Relaxed structures from a DFT study of Nb on Be's site in BeO (P63mc)

They can include metastable forms and reference structures, such as a clean host or a free molecule. Learned potentials proposed many of the starting structures, and made any amorphous part.

A periodic cell (Be51NbO52, charge -1), relaxed in HSE06:
104
Lattice="6.7271 6.991 0 -2.6908 9.3213 0 4.0363 2.3303 8.741" pbc="T T T"
Be 1.377 3.985 0.028
Be 5.289 6.141 0.027
Be -1.276 8.471 0.026
Be 3.935 8.523 0.025
Be 0.11 10.833 0.027
Be 2.744 10.876 0.006
Be 5.363 10.993 0.031
Be 1.319 13.16 0.005
Be 4.01 13.252 0.006
O 1.357 3.899 1.665
O 4.033 3.872 1.655
O 0.003 6.21 1.658
O 2.695 6.224 1.656
O 5.368 6.203 1.664
O -1.34 8.529 1.664
O 1.337 8.545 1.658
O 4.019 8.55 1.665
O 0.018 10.867 1.664
O 2.704 10.876 1.656
O 5.376 10.897 1.668
O 4.03 13.217 1.656
O 6.727 8.549 1.81
Be 2.685 3.098 2.189
Be 1.349 5.444 2.194
Be 4.029 5.434 2.193
Be 0.001 7.765 2.199
Be 2.686 7.772 2.197
Be 5.393 7.779 2.189
Be -1.36 10.103 2.19
Be 1.354 10.094 2.193
Be 4.046 10.099 2.193
Be 6.728 10.087 2.191
Be 2.693 12.428 2.187
Be 5.383 12.439 2.197
Be 4.032 14.767 2.189
O 2.68 3.098 3.823
O 1.347 5.446 3.83
O 4.032 5.44 3.825
O 0.003 7.765 3.845
O 2.686 7.775 3.838
O 1.352 10.094 3.829
O 4.045 10.095 3.836
O 2.701 12.422 3.82
O 5.389 12.435 3.837
O 4.037 14.761 3.829
O 5.367 7.763 3.853
O 8.081 7.752 3.853
O 6.723 10.116 3.854
Be 1.34 3.889 4.365
Be 4.033 3.877 4.363
Be 2.689 6.219 4.367
Be 5.381 6.216 4.367
Be 1.344 8.549 4.38
Be 4.037 8.541 4.378
Be 6.728 8.546 4.357
Be -0.002 10.865 4.365
Be 2.695 10.869 4.363
Be 5.383 10.88 4.377
Be 4.041 13.209 4.362
Be 6.734 13.206 4.38
Be 5.379 15.531 4.38
O 4.037 3.872 5.939
O 2.674 6.242 5.991
O 5.407 6.23 5.994
O 4.037 8.537 6.024
O 9.406 8.513 5.99
O 1.335 8.557 6.023
O 6.733 8.552 6.018
O 2.695 10.842 5.988
O 5.371 10.879 6.023
O 8.045 10.891 5.991
O 4.071 13.207 5.986
O 6.745 13.207 6.024
O 5.375 15.517 6.026
Be 9.357 10.066 6.55
Be 2.749 12.395 6.547
Be 4.038 5.502 6.562
Be 8.064 7.748 6.555
Be 2.678 7.784 6.56
Be 5.394 7.772 6.557
Be 1.338 10.131 6.554
Be 4.034 10.087 6.56
Be 6.718 10.104 6.555
Be 5.403 12.432 6.559
Be 8.108 12.419 6.557
Be 4.011 14.734 6.556
Be 6.727 14.758 6.556
O 4.038 5.912 8.145
O 9.007 9.863 8.134
O 3.099 12.194 8.131
O 6.697 5.395 8.217
O 8.023 7.672 8.211
O 5.435 7.831 8.209
O 2.632 7.86 8.212
O 4.063 10.024 8.21
O 6.648 10.113 8.207
O 5.49 12.434 8.212
O 8.124 12.424 8.217
O 6.728 14.759 8.213
O 8.053 17.138 8.215
Nb 4.034 3.885 8.285
Be 4.051 8.527 8.74
Be 6.736 8.568 8.739
Be 5.359 10.872 8.74

A periodic cell (Be51NbO52, charge -3), relaxed in HSE06 with forces of up to 0.26 eV/Å left:
104
Lattice="6.7271 6.991 0 -2.6908 9.3213 0 4.0363 2.3303 8.741" pbc="T T T"
Be 5.317 6.098 0.016
Be 4.365 8.715 0.035
Be 1.285 13.174 0.001
Be 1.419 4.085 0.081
Be 5.321 10.56 0.132
O -1.356 8.525 1.645
O 1.339 8.551 1.647
O -0.01 10.862 1.648
O 4.01 13.214 1.648
O 1.373 3.932 1.703
O 4.013 3.877 1.665
O -0.002 6.211 1.652
O 2.708 6.243 1.673
O 5.368 6.198 1.674
O 4.041 8.558 1.689
O 2.662 10.885 1.663
O 5.348 10.895 1.733
O 6.759 8.568 1.79
Be 2.674 3.098 2.199
Be 4.025 5.437 2.217
Be 1.35 5.475 2.214
Be -0.005 7.766 2.172
Be 2.704 7.792 2.173
Be 5.409 7.801 2.169
Be -1.367 10.098 2.184
Be 1.336 10.096 2.175
Be 4.022 10.1 2.202
Be 6.721 10.1 2.197
Be 2.68 12.423 2.18
Be 5.368 12.437 2.171
Be 4.022 14.758 2.183
O 2.668 3.082 3.819
O 1.34 5.464 3.844
O 8.065 7.744 3.839
O -0.015 7.782 3.81
O 2.685 7.786 3.827
O 5.373 7.765 3.845
O 1.336 10.09 3.814
O 4.034 10.092 3.841
O 2.702 12.402 3.805
O 5.369 12.436 3.814
O 4.019 14.756 3.829
O 4.025 5.411 3.87
O 6.723 10.124 3.858
Be 4.034 3.812 4.407
Be 1.338 3.91 4.384
Be 2.676 6.234 4.4
Be 5.363 6.22 4.388
Be 1.325 8.539 4.365
Be 4.038 8.541 4.38
Be 6.728 8.558 4.364
Be -0.018 10.847 4.371
Be 2.687 10.842 4.362
Be 5.379 10.891 4.375
Be 4.031 13.2 4.354
Be 6.703 13.222 4.411
Be 5.361 15.526 4.385
O 4.069 3.499 5.931
O 2.692 6.343 5.984
O 5.404 6.296 6.006
O 1.292 8.547 5.989
O 4.063 8.55 6.015
O 6.744 8.584 6.007
O 2.722 10.746 5.98
O 5.375 10.894 6.012
O 8.081 10.867 5.979
O 4.007 13.193 5.972
O 6.583 13.289 5.956
O 5.312 15.529 6.02
O 6.682 17.75 5.974
Be 9.354 10.014 6.534
Be 1.315 10.072 6.539
Be 2.763 12.298 6.476
Be 5.402 12.462 6.537
Be 6.679 14.729 6.537
Be 8.039 7.737 6.561
Be 2.639 7.83 6.588
Be 5.422 7.831 6.57
Be 4.066 10.07 6.569
Be 6.751 10.158 6.587
Be 3.955 14.731 6.555
Be 4.02 5.808 6.748
Be 8.699 12.145 6.855
O 9.125 9.76 8.101
O 2.952 12.173 8.097
Nb 3.992 4.124 8.174
O 6.648 5.399 8.222
O 8.006 7.673 8.22
O 5.493 7.912 8.214
O 2.616 7.986 8.159
O 4.08 10.052 8.213
O 6.689 10.151 8.187
O 5.38 12.454 8.203
O 7.906 12.582 8.205
O 6.656 14.802 8.207
O 8.034 17.099 8.197
O 4.069 6.165 8.276
Be 4.02 8.52 8.71
Be 6.778 8.659 8.728
Be 2.721 10.78 8.727
Be 5.404 10.882 8.712
Be 4.042 13.14 8.735
Be 6.661 13.258 8.716
Be 8.036 15.556 8.715

A periodic cell (Be51NbO52, charge -4, net moment 1 μB), relaxed in HSE06 with forces of up to 0.13 eV/Å left:
104
Lattice="6.7271 6.991 0 -2.6908 9.3213 0 4.0363 2.3303 8.741" pbc="T T T"
Be 5.336 6.092 0.005
Be 1.429 4.035 0.079
Be 5.325 10.502 0.131
O 0.009 6.196 1.646
O -1.347 8.505 1.647
O 1.351 8.546 1.641
O 4.022 13.206 1.647
O 1.379 3.925 1.717
O 4.035 3.881 1.673
O 2.719 6.237 1.674
O 5.379 6.194 1.674
O 4.044 8.551 1.68
O -0.005 10.854 1.655
O 2.665 10.883 1.66
O 5.344 10.878 1.737
O 6.753 8.555 1.767
Be 2.688 3.095 2.185
Be 4.039 5.429 2.222
Be 1.359 5.465 2.211
Be 0.006 7.754 2.167
Be 2.712 7.785 2.171
Be 5.408 7.792 2.169
Be -1.362 10.089 2.17
Be 1.34 10.093 2.168
Be 4.021 10.095 2.197
Be 6.724 10.093 2.188
Be 2.688 12.421 2.18
Be 5.374 12.425 2.166
Be 4.033 14.749 2.193
O 2.67 3.079 3.807
O 1.351 5.463 3.844
O 0.007 7.771 3.79
O 2.701 7.782 3.82
O 5.383 7.771 3.832
O 8.067 7.752 3.812
O 1.344 10.086 3.808
O 4.038 10.091 3.837
O 2.705 12.399 3.806
O 5.372 12.435 3.812
O 4.027 14.753 3.829
O 4.036 5.408 3.878
O 6.728 10.122 3.85
Be 4.031 3.797 4.41
Be 1.347 3.91 4.375
Be 2.69 6.233 4.406
Be 5.389 6.226 4.399
Be 1.334 8.534 4.361
Be 4.051 8.543 4.38
Be 6.741 8.556 4.362
Be -0.017 10.838 4.358
Be 2.692 10.843 4.369
Be 5.384 10.894 4.375
Be 4.033 13.209 4.374
Be 6.706 13.226 4.41
Be 5.38 15.53 4.411
O 4.022 3.437 5.921
O 6.579 13.289 5.949
O 2.698 6.355 5.983
O 5.398 6.357 5.988
O 1.323 8.549 5.971
O 4.084 8.563 6.005
O 6.763 8.603 6
O 2.726 10.734 5.982
O 5.386 10.899 6.011
O 8.092 10.87 5.974
O 3.978 13.156 5.974
O 5.434 15.587 5.96
O 6.689 17.754 5.958
Be 8.057 7.7 6.537
Be 9.34 9.966 6.502
Be 1.32 10.064 6.529
Be 2.736 12.292 6.514
Be 5.382 12.491 6.54
Be 6.655 14.754 6.505
Be 2.651 7.847 6.576
Be 5.455 7.843 6.567
Be 4.076 10.073 6.57
Be 6.76 10.166 6.576
Be 6.029 5.118 6.814
Be 4.035 5.839 6.776
Be 8.726 12.155 6.857
O 2.631 8.032 8.132
O 9.158 9.752 8.088
O 2.962 12.106 8.12
Nb 4.017 4.144 8.158
O 8.034 7.689 8.216
O 5.526 7.907 8.207
O 4.119 10.035 8.213
O 6.728 10.165 8.192
O 5.373 12.464 8.204
O 7.905 12.586 8.198
O 6.688 14.807 8.2
O 8.038 17.089 8.193
O 6.742 5.45 8.268
O 4.038 6.221 8.329
Be 4.047 8.491 8.695
Be 6.803 8.647 8.72
Be 2.736 10.735 8.729
Be 5.415 10.895 8.704
Be 8.36 11.015 8.737
Be 3.988 13.163 8.732
Be 6.657 13.271 8.698
Be 5.362 15.52 8.715
Be 8.048 15.551 8.703

A periodic cell (Be51NbO52, charge -5), relaxed in HSE06:
104
Lattice="6.7271 6.991 0 -2.6908 9.3213 0 4.0363 2.3303 8.741" pbc="T T T"
Be 5.338 6.108 0.006
Be 1.398 3.511 0.138
Be 5.327 10.514 0.134
O 0.015 6.181 1.638
O 1.347 8.542 1.638
O 4.05 3.885 1.688
O 2.717 6.228 1.665
O 5.376 6.189 1.681
O -1.35 8.496 1.65
O 4.034 8.546 1.684
O -0.011 10.854 1.679
O 2.662 10.883 1.66
O 5.34 10.874 1.746
O 4.03 13.201 1.651
O 1.389 3.883 1.752
O 6.719 8.523 1.795
Be 1.33 10.093 2.147
Be 2.701 3.083 2.208
Be 1.363 5.436 2.173
Be 4.035 5.426 2.221
Be 0.009 7.74 2.152
Be 2.7 7.776 2.159
Be 5.39 7.779 2.182
Be -1.369 10.09 2.167
Be 4.015 10.093 2.193
Be 6.727 10.068 2.184
Be 2.694 12.418 2.182
Be 5.385 12.421 2.163
Be 4.033 14.745 2.195
O 2.684 3.079 3.829
O 1.354 5.459 3.838
O 0.007 7.766 3.78
O 2.694 7.78 3.811
O 5.374 7.764 3.841
O 8.071 7.752 3.814
O 1.346 10.085 3.802
O 4.037 10.091 3.833
O 2.709 12.399 3.81
O 5.373 12.433 3.813
O 4.028 14.752 3.833
O 4.037 5.408 3.88
O 6.726 10.12 3.855
Be 4.039 3.805 4.422
Be 1.349 3.911 4.377
Be 2.689 6.233 4.404
Be 5.387 6.225 4.416
Be 1.331 8.535 4.351
Be 4.045 8.542 4.376
Be 6.742 8.556 4.361
Be -0.012 10.838 4.361
Be 2.692 10.84 4.365
Be 5.386 10.892 4.38
Be 4.036 13.209 4.386
Be 6.71 13.222 4.408
Be 5.386 15.533 4.407
O 4.037 3.474 5.936
O 6.575 13.296 5.945
O 5.454 15.602 5.947
O 2.698 6.367 5.98
O 5.403 6.356 5.992
O 1.324 8.554 5.958
O 4.074 8.572 5.982
O 6.782 8.612 5.982
O 2.723 10.734 5.969
O 5.386 10.897 6.011
O 8.101 10.884 5.976
O 3.977 13.16 5.977
O 6.703 17.771 5.961
Be 8.063 7.71 6.539
Be 9.353 9.985 6.514
Be 1.323 10.065 6.53
Be 2.739 12.29 6.521
Be 6.659 14.759 6.508
Be 2.656 7.861 6.565
Be 5.462 7.858 6.575
Be 4.075 10.072 6.576
Be 6.767 10.174 6.579
Be 5.375 12.501 6.566
Be 4.045 5.877 6.816
Be 6.061 5.144 6.862
Be 8.737 12.175 6.866
O 5.514 8.017 8.124
O 2.632 8.056 8.11
O 9.164 9.762 8.097
O 2.9 12.058 8.098
Nb 4.024 4.159 8.178
O 6.89 5.52 8.218
O 8.053 7.719 8.212
O 4.111 10.048 8.212
O 6.755 10.205 8.196
O 5.362 12.46 8.191
O 7.906 12.609 8.2
O 6.72 14.818 8.199
O 8.024 17.082 8.195
O 4.04 6.275 8.352
Be 4.086 8.457 8.659
Be 6.778 8.643 8.691
Be 2.73 10.711 8.725
Be 5.404 10.921 8.685
Be 8.327 11.009 8.727
Be 3.735 13.299 8.738
Be 6.628 13.271 8.679
Be 5.416 15.563 8.723
Be 8.06 15.55 8.698

A periodic cell (Be51NbO52, charge -3, net moment 2 μB), relaxed in HSE06 with forces of up to 0.23 eV/Å left:
104
Lattice="6.7271 6.991 0 -2.6908 9.3213 0 4.0363 2.3303 8.741" pbc="T T T"
Be 5.327 6.125 0.007
Be -1.328 8.471 0.008
Be 3.982 8.494 0.035
Be 1.412 4.013 0.061
Be 5.308 11.072 0.129
O 4.046 3.868 1.638
O 2.697 6.241 1.63
O 1.333 8.539 1.648
O 0.003 10.851 1.648
O 2.685 10.851 1.623
O 4.039 13.224 1.626
O 1.4 3.933 1.717
O 0.002 6.205 1.651
O 5.389 6.206 1.661
O -1.351 8.522 1.674
O 4.024 8.544 1.689
O 5.321 10.924 1.77
O 6.751 8.572 1.922
Be 4.036 5.453 2.143
Be 2.722 12.402 2.116
Be 2.675 3.08 2.151
Be 1.357 5.46 2.208
Be -0.007 7.761 2.191
Be 2.685 7.776 2.191
Be 5.399 7.782 2.213
Be -1.347 10.094 2.222
Be 1.341 10.092 2.173
Be 4.018 10.097 2.219
Be 6.735 10.134 2.233
Be 5.375 12.459 2.227
Be 4.032 14.761 2.189
O 2.642 3.063 3.738
O 4.029 5.451 3.741
O 2.758 12.383 3.702
O 1.343 5.461 3.832
O -0.001 7.775 3.826
O 2.679 7.78 3.823
O 1.35 10.095 3.813
O 5.38 12.447 3.845
O 4.031 14.751 3.822
O 8.087 7.739 3.875
O 5.359 7.764 3.863
O 4.032 10.085 3.856
O 6.717 10.14 3.883
Be 4.047 3.826 4.09
Be 1.352 3.906 4.376
Be 2.685 6.218 4.363
Be 5.37 6.209 4.355
Be 1.335 8.547 4.375
Be 4.026 8.539 4.392
Be 6.731 8.554 4.362
Be 0.003 10.871 4.377
Be 2.688 10.878 4.384
Be 5.372 10.893 4.394
Be 4.024 13.198 4.371
Be 6.724 13.217 4.434
Be 5.373 15.522 4.401
O 4.077 3.722 5.561
O 2.733 6.26 5.937
O 5.393 6.225 5.957
O 1.326 8.539 6.001
O 4.035 8.542 6.025
O 6.729 8.559 6.011
O 2.686 10.825 5.993
O 5.366 10.878 6.025
O 8.072 10.864 5.976
O 4.021 13.202 5.989
O 6.611 13.271 5.987
O 5.346 15.541 6.026
O 6.726 17.826 5.987
Be 4.104 5.126 6.376
Be 2.766 3.187 6.517
Be 2.677 7.744 6.538
Be 5.382 7.751 6.541
Be 8.075 7.764 6.548
Be 1.341 10.115 6.529
Be 6.745 10.131 6.543
Be 5.385 12.457 6.532
Be 6.7 14.73 6.528
Be 4.011 10.105 6.557
Be 2.6 12.601 6.603
Be 3.952 14.723 6.571
Be 8.764 12.111 6.809
O 6.732 5.423 8.227
O 8.034 7.663 8.209
O 2.602 7.881 8.19
O 5.469 7.859 8.183
O 9.045 9.809 8.178
O 4.05 10.029 8.212
O 6.663 10.14 8.203
O 2.937 12.198 8.197
O 5.422 12.429 8.198
O 6.723 14.743 8.203
O 8.043 17.091 8.194
O 8.126 12.43 8.285
Nb 3.916 4.124 8.395
O 4.018 6.069 8.497
Be 4.049 8.504 8.715
Be 6.76 8.587 8.707
Be 5.345 10.878 8.719
Be 4.037 13.162 8.732
Be 6.746 13.181 8.693
Be 5.371 15.484 8.723
Be 8.031 15.579 8.713

A periodic cell (Be51NbO52, charge -2, net moment 3 μB), relaxed in HSE06 with forces of up to 0.17 eV/Å left:
104
Lattice="6.7271 6.991 0 -2.6908 9.3213 0 4.0363 2.3303 8.741" pbc="T T T"
Be 5.32 6.098 0.011
Be 2.75 6.295 0.002
Be 4.039 8.57 -0.001
Be 1.327 13.165 0.008
Be 1.468 4.045 0.061
Be 5.35 10.96 0.054
O -1.362 8.539 1.643
O 1.332 8.553 1.647
O -0.014 10.873 1.648
O 1.382 3.926 1.699
O 4.03 3.878 1.673
O 0.002 6.218 1.655
O 2.711 6.241 1.674
O 5.366 6.203 1.67
O 4.024 8.552 1.663
O 2.674 10.886 1.66
O 5.364 10.918 1.695
O 4.017 13.221 1.657
O 6.707 8.581 1.759
Be 2.687 3.101 2.202
Be 4.029 5.43 2.222
Be 1.353 5.468 2.212
Be -0.011 7.776 2.178
Be 2.688 7.788 2.188
Be 5.38 7.786 2.187
Be -1.379 10.112 2.165
Be 1.333 10.103 2.171
Be 4.032 10.108 2.175
Be 6.724 10.12 2.192
Be 2.685 12.426 2.193
Be 5.375 12.453 2.197
Be 4.022 14.767 2.189
O 2.676 3.087 3.834
O 1.341 5.463 3.843
O -0.014 7.783 3.815
O 2.683 7.787 3.828
O 5.364 7.76 3.849
O 8.054 7.755 3.822
O 1.338 10.091 3.812
O 4.043 10.089 3.826
O 6.719 10.122 3.847
O 2.699 12.407 3.824
O 5.372 12.437 3.825
O 4.019 14.759 3.832
O 4.022 5.41 3.877
Be -0.02 10.844 4.349
Be 4.036 3.82 4.425
Be 1.335 3.91 4.369
Be 2.673 6.235 4.387
Be 5.362 6.209 4.394
Be 1.325 8.544 4.363
Be 4.034 8.543 4.38
Be 6.722 8.555 4.36
Be 2.693 10.845 4.354
Be 5.378 10.89 4.374
Be 4.034 13.204 4.365
Be 6.71 13.222 4.418
Be 5.363 15.532 4.374
O 4.072 3.554 5.993
O 5.387 6.248 6.02
O 2.681 6.346 5.984
O 4.051 8.54 6.029
O 1.307 8.553 6
O 6.736 8.572 6.012
O 2.721 10.759 5.978
O 5.374 10.884 6.017
O 8.069 10.859 5.974
O 4.022 13.196 5.983
O 6.611 13.277 5.973
O 5.33 15.531 6.009
O 6.686 17.757 5.964
Be 9.323 9.973 6.49
Be 1.324 10.08 6.531
Be 2.778 12.299 6.5
Be 5.41 12.462 6.544
Be 6.692 14.727 6.536
Be 8.042 7.727 6.561
Be 2.64 7.831 6.569
Be 5.416 7.806 6.576
Be 4.059 10.07 6.566
Be 6.732 10.143 6.56
Be 3.995 14.734 6.557
Be 3.975 5.768 6.72
Be 8.685 12.138 6.828
O 9.053 9.761 8.087
O 2.991 12.193 8.093
O 6.731 5.429 8.21
O 8.023 7.662 8.22
O 2.612 7.882 8.21
O 5.501 7.915 8.215
O 4.066 10.036 8.211
O 6.691 10.167 8.208
O 5.413 12.45 8.207
O 6.702 14.78 8.209
O 8.049 17.091 8.19
Nb 3.907 4.073 8.252
O 4.128 6.119 8.256
O 8.002 12.515 8.254
Be 4.057 8.526 8.733
Be 2.721 10.81 8.725
Be 5.367 10.896 8.724
Be 4.039 13.176 8.72
Be 6.702 13.235 8.72
Be 8.031 15.566 8.737

A periodic cell (Be51NbO52, charge -2, net moment 1 μB), relaxed in HSE06:
104
Lattice="6.7271 6.991 0 -2.6908 9.3213 0 4.0363 2.3303 8.741" pbc="T T T"
Be 5.313 6.111 0.022
Be 2.738 6.287 0.005
Be 4.06 8.551 0.011
Be 1.296 13.157 0.005
Be 1.42 4.066 0.083
Be 5.306 11.025 0.079
O -1.361 8.537 1.645
O 1.335 8.548 1.648
O -0.011 10.862 1.641
O 2.675 10.876 1.649
O 1.372 3.933 1.701
O 4.019 3.872 1.663
O -0.003 6.22 1.658
O 2.707 6.239 1.674
O 5.367 6.202 1.674
O 4.032 8.553 1.665
O 5.353 10.923 1.702
O 4.012 13.223 1.654
O 6.727 8.592 1.759
Be 2.678 3.096 2.197
Be 4.029 5.43 2.221
Be 1.35 5.473 2.223
Be -0.011 7.777 2.185
Be 2.695 7.787 2.192
Be 5.399 7.795 2.172
Be -1.38 10.114 2.174
Be 1.335 10.098 2.175
Be 4.031 10.104 2.183
Be 6.723 10.117 2.196
Be 2.682 12.42 2.179
Be 5.37 12.456 2.206
Be 4.02 14.768 2.192
O 2.669 3.083 3.817
O 1.344 5.463 3.848
O -0.014 7.784 3.82
O 2.685 7.786 3.83
O 5.37 7.768 3.842
O 8.058 7.753 3.832
O 1.337 10.091 3.814
O 4.043 10.088 3.827
O 2.71 12.399 3.8
O 5.375 12.438 3.827
O 4.02 14.758 3.832
O 4.027 5.409 3.87
O 6.721 10.126 3.851
Be 4.04 3.806 4.401
Be 1.342 3.907 4.375
Be 2.681 6.231 4.393
Be 5.365 6.219 4.385
Be 1.326 8.544 4.367
Be 4.038 8.542 4.377
Be 6.725 8.559 4.36
Be 2.692 10.842 4.352
Be -0.02 10.851 4.369
Be 5.38 10.888 4.374
Be 4.033 13.202 4.356
Be 6.714 13.222 4.422
Be 5.361 15.531 4.383
O 4.084 3.489 5.925
O 2.694 6.341 5.986
O 5.405 6.289 6.008
O 1.304 8.549 6.002
O 4.051 8.542 6.028
O 6.738 8.581 6.014
O 2.731 10.742 5.974
O 5.379 10.882 6.018
O 8.08 10.86 5.98
O 4.024 13.191 5.973
O 6.61 13.276 5.976
O 5.321 15.526 6.022
O 6.681 17.757 5.983
Be 9.367 10.019 6.531
Be 1.319 10.082 6.529
Be 2.776 12.296 6.462
Be 5.411 12.457 6.532
Be 6.684 14.727 6.534
Be 8.043 7.732 6.561
Be 2.64 7.825 6.565
Be 5.419 7.822 6.566
Be 4.063 10.068 6.562
Be 6.746 10.146 6.559
Be 3.965 14.727 6.552
Be 4.027 5.783 6.723
Be 8.727 12.12 6.814
O 9.091 9.795 8.13
O 2.953 12.181 8.084
Nb 3.998 4.118 8.174
O 6.656 5.398 8.219
O 8.013 7.666 8.223
O 2.59 7.905 8.213
O 5.479 7.903 8.218
O 4.066 10.041 8.214
O 6.7 10.157 8.211
O 5.411 12.438 8.203
O 6.68 14.77 8.21
O 8.037 17.098 8.195
O 4.053 6.127 8.282
O 8.046 12.496 8.259
Be 4.043 8.536 8.738
Be 2.712 10.794 8.733
Be 5.375 10.883 8.728
Be 4.056 13.145 8.731
Be 6.715 13.217 8.711
Be 8.005 15.579 8.738

A periodic cell (Be51NbO52, net moment 1 μB), relaxed in HSE06 with forces of up to 0.30 eV/Å left:
104
Lattice="6.7271 6.991 0 -2.6908 9.3213 0 4.0363 2.3303 8.741" pbc="T T T"
Be 1.393 3.991 0.022
Be 5.287 6.118 0.022
Be 0.013 6.21 0.002
Be 2.692 6.232 0.003
Be -1.275 8.483 0.023
Be 1.328 8.542 0.002
Be 3.913 8.533 0.018
Be 0.131 10.848 0.023
Be 2.745 10.881 0.008
Be 5.373 10.988 0.024
Be 1.328 13.164 0.008
Be 4.018 13.245 0.009
O 1.355 3.891 1.661
O 4.033 3.873 1.66
O 0.003 6.214 1.654
O 2.695 6.219 1.658
O 5.364 6.205 1.659
O -1.338 8.536 1.658
O 1.341 8.546 1.654
O 4.023 8.546 1.654
O 0.014 10.871 1.661
O 2.706 10.879 1.657
O 5.382 10.894 1.659
O 4.03 13.217 1.657
O 6.723 8.543 1.822
Be 2.691 3.102 2.196
Be 1.346 5.444 2.191
Be 4.026 5.428 2.201
Be 0.004 7.766 2.196
Be 2.684 7.769 2.195
Be 5.377 7.769 2.216
Be -1.353 10.094 2.204
Be 1.356 10.094 2.19
Be 4.047 10.101 2.188
Be 6.723 10.095 2.203
Be 2.692 12.431 2.194
Be 5.384 12.441 2.193
Be 4.034 14.766 2.186
O 2.689 3.104 3.849
O 1.346 5.445 3.829
O 4.033 5.43 3.849
O 0.004 7.765 3.841
O 2.687 7.773 3.836
O 1.352 10.093 3.828
O 4.044 10.095 3.833
O 2.692 12.428 3.845
O 5.387 12.434 3.835
O 4.039 14.763 3.828
O 5.364 7.761 3.857
O 8.083 7.753 3.853
O 6.722 10.116 3.853
Be 1.331 3.895 4.356
Be 4.035 3.879 4.387
Be 2.684 6.223 4.36
Be 5.387 6.215 4.367
Be 1.343 8.547 4.373
Be 4.034 8.542 4.377
Be 6.728 8.547 4.357
Be 0 10.856 4.355
Be 2.695 10.864 4.356
Be 5.38 10.881 4.372
Be 4.047 13.212 4.357
Be 6.732 13.208 4.372
Be 5.384 15.53 4.374
O 2.673 6.243 5.995
O 5.406 6.226 5.998
O 4.037 8.539 6.024
O 9.403 8.511 5.986
O 1.336 8.559 6.022
O 6.732 8.551 6.016
O 2.695 10.843 5.992
O 5.369 10.88 6.021
O 8.041 10.889 5.987
O 4.068 13.208 5.99
O 6.745 13.209 6.021
O 5.379 15.518 6.022
O 4.034 3.881 6.061
Be 4.028 5.55 6.532
Be 8.056 7.74 6.549
Be 9.31 10.036 6.484
Be 6.704 10.102 6.548
Be 2.787 12.361 6.523
Be 4.034 14.745 6.548
Be 2.676 7.794 6.558
Be 5.395 7.779 6.553
Be 1.337 10.116 6.551
Be 4.041 10.082 6.557
Be 5.411 12.432 6.554
Be 8.091 12.428 6.55
Be 6.73 14.759 6.557
O 4.062 5.85 8.129
O 9.039 9.884 8.101
O 3.065 12.247 8.121
O 6.708 5.403 8.211
O 8.024 7.684 8.207
O 2.648 7.848 8.209
O 5.424 7.828 8.205
O 4.059 10.044 8.205
O 6.655 10.106 8.203
O 5.488 12.432 8.209
O 8.13 12.418 8.211
O 6.734 14.762 8.213
O 8.055 17.144 8.212
Nb 3.984 3.842 8.388

A periodic cell (Be51NbO52, charge +2, net moment 1 μB), relaxed in DD-RSH-CAM with forces of up to 0.14 eV/Å left:
104
Lattice="6.7271 6.991 0 -2.6908 9.3213 0 4.0363 2.3303 8.741" pbc="T T T"
Be 1.426 3.995 0.027
Be 5.294 6.061 0.038
Be 0.014 6.215 0.005
Be 2.681 6.226 0.007
Be -1.281 8.432 0.028
Be 1.328 8.538 0.005
Be 3.864 8.563 0.038
Be 0.147 10.876 0.029
Be 2.72 10.887 0.007
Be 5.33 11 0.026
Be 1.34 13.173 0.006
Be 4.024 13.221 0.008
O -1.343 8.543 1.647
O 5.387 10.886 1.647
O 1.353 3.887 1.655
O 4.033 3.876 1.664
O 0.004 6.216 1.65
O 2.693 6.216 1.657
O 5.366 6.205 1.657
O 1.342 8.546 1.651
O 4.025 8.546 1.653
O 6.725 8.543 1.741
O 0.009 10.873 1.656
O 2.703 10.879 1.653
O 4.032 13.213 1.652
Be 2.694 3.104 2.192
Be 4.016 5.429 2.195
Be 1.345 5.454 2.194
Be 5.324 7.74 2.248
Be 0.013 7.761 2.198
Be 2.672 7.765 2.201
Be -1.303 10.067 2.234
Be 1.363 10.089 2.193
Be 4.037 10.107 2.197
Be 6.724 10.15 2.232
Be 2.698 12.427 2.183
Be 5.387 12.448 2.194
Be 4.038 14.753 2.195
O 1.345 5.443 3.831
O 0.002 7.768 3.837
O 2.69 7.771 3.836
O 5.373 7.764 3.845
O 8.079 7.761 3.842
O 1.35 10.095 3.829
O 4.042 10.097 3.83
O 6.726 10.108 3.841
O 5.385 12.431 3.831
O 4.042 14.764 3.828
O 2.698 3.109 3.861
O 4.036 5.425 3.86
O 2.686 12.433 3.856
Be 4.04 3.881 4.26
Be 2.695 10.856 4.349
Be 4.058 13.216 4.349
Be 1.327 3.903 4.353
Be 2.675 6.229 4.354
Be 5.401 6.217 4.362
Be 1.342 8.544 4.367
Be 4.03 8.547 4.376
Be 6.729 8.548 4.372
Be 0.006 10.85 4.353
Be 5.375 10.883 4.372
Be 6.729 13.211 4.366
Be 5.389 15.527 4.374
O 2.681 6.238 6.001
O 5.405 6.229 5.999
O 4.038 8.542 6.021
O 9.407 8.522 5.998
O 1.341 8.557 6.021
O 6.732 8.551 6.019
O 2.697 10.856 5.998
O 5.374 10.88 6.019
O 8.051 10.885 5.997
O 4.067 13.209 5.994
O 6.743 13.21 6.02
O 5.382 15.525 6.022
O 4.032 3.881 6.265
Be 2.578 3.044 6.407
Be 4.042 5.576 6.463
Be 8.052 7.739 6.545
Be 2.68 7.8 6.545
Be 5.394 7.79 6.545
Be 1.343 10.095 6.535
Be 4.049 10.08 6.544
Be 6.697 10.1 6.543
Be 2.814 12.364 6.456
Be 5.418 12.429 6.546
Be 8.074 12.441 6.536
Be 4.051 14.756 6.54
Be 6.732 14.76 6.552
O 4.067 5.71 8.142
O 2.946 12.318 8.142
O 6.716 5.413 8.214
O 8.032 7.705 8.21
O 2.667 7.822 8.207
O 5.407 7.805 8.204
O 9.129 9.936 8.165
O 4.05 10.065 8.203
O 6.669 10.101 8.204
O 5.452 12.429 8.209
O 8.121 12.414 8.212
O 6.735 14.761 8.214
O 8.058 17.138 8.213
Nb 3.973 3.84 8.49
